{"compound": "potassium molybdate", "space_group": "C2/m", "method": "HSE", "calculated band gap [eV]": 5.88}
{"compound": "AgCdAlTe3", "space_group": "I-42d", "method": "HSE", "calculated band gap [eV]": 1.78}
{"compound": "Sc3InS6", "space_group": "R3", "method": "r²SCAN", "calculated band gap [eV]": 1.79}
{"compound": "Mo₅GaC₂", "space_group": "Immm", "method": "r²SCAN", "calculated band gap [eV]": 0.00}
{"compound": "silver antimony selenide", "space_group": "R3̄m", "method": "r2SCAN+rVV10", "calculated band gap [eV]": 0.00, "observed": "AgSbSe2 (Fm-3m): band gap = 0.58 eV (298 K)"}
{"compound": "CaIn₂P₂", "space_group": "P6₃/mmc", "method": "DD-RSH-CAM with spin-orbit coupling", "calculated band gap [eV]": 1.17}
{"compound": "CaLaMnSbO₆", "space_group": "Pc", "method": "HSE", "calculated band gap [eV]": 3.17}
{"compound": "ordered Ga₀.₈₇₅Al₀.₁₂₅P", "space_group": "F4̄3m", "method": "DD-RSH-CAM with spin-orbit coupling", "calculated band gap [eV]": 2.31}
{"compound": "LaRhGa4Ge2", "space_group": "P4/mmm", "method": "r²SCAN", "calculated band gap [eV]": 0.00}
{"compound": "LiNi₂H₃P₄O₁₄", "space_group": "Cc", "method": "r2SCAN+U", "calculated band gap [eV]": 4.49}
{"compound": "CaSnGeO5", "space_group": "P-1", "method": "evGW0", "calculated band gap [eV]": 5.63}
{"compound": "TaSbO₄", "space_group": "Pnna", "method": "DD-r2SCANH with spin-orbit coupling", "calculated band gap [eV]": 4.63, "observed": "TaSbO4 (Pna21): band gap = 3.7 eV (powder, diffuse reflectance)"}